Simulation summary

| compound | symmetry | method | result | measured |
|---|---|---|---|---|
| HfSc3In4 | I4/mmm | HSE | E_f -0.4 eV per atom | - |
| cubic perovskite BaNbO3 | Pm-3m | GGA-PBEsol | volume 14 A^3/atom | volume 13.18 Å³/atom (diffraction) |